Calculations on TlGa3AlP5 (R3m) with DFT (PBEsol) yield a mh* (harmonic average over directions) of 0.216 m₀.

With r2SCAN meta-GGA, we obtain for ilmenite-type MnSnO3 (biaxial ε∥ = -2.25%, (0001) plane) a volume of 11.8 Å³/atom. In the lab, unstrained MnSnO3 (R-3) shows a volume of 12.02 Å³/atom (diffraction).